Calculated properties

We ran MACE-MPA-0 (machine-learned potential) on cubic Ca₃Ga (#225) (at 4 GPa) and found that its atomic volume is 26.1 Å³ per atom.

When c-BN (+1% biaxial strain in the (001) plane) is calculated with DFT (PBE), the atomic volume is 6.0 Å³ per atom. Measurements on unstrained BN (F-43m) find a volume of 5.91 Å³/atom (diffraction).

We ran DFT (r2SCAN) on tetragonal ordered Ga₀.₂₅Al₀.₇₅N (#115) (at 15 GPa) and found that its atomic volume is 10.0 Å³ per atom.

When trigonal Pb₃SnNb₂O₉ (#164) is calculated with DFT (PBEsol), the atomic volume is 15.1 Å³ per atom.

We ran PET-OMat-S (machine-learned potential) on tetragonal HfNbNi₂ (#123) (at 6 GPa) and found that its atomic volume is 14.8 Å³ per atom.

When trigonal PtOS (#156) is calculated with DFT (LDA), the atomic volume is 13.3 Å³ per atom.

When tetragonal MoAs₂ (#139) is calculated with DFT (LDA), the atomic volume is 15.5 Å³ per atom. As measured, MoAs2 (C2) has a volume of 16.77 Å³/atom (diffraction).

When low quartz (SiO₂) (-1% biaxial strain in the (0001) plane) is calculated with Tersoff (force field), the atomic volume is 13.6 Å³ per atom. In experiments on unstrained SiO2 (P3221), the volume is 12.54 Å³/atom (diffraction).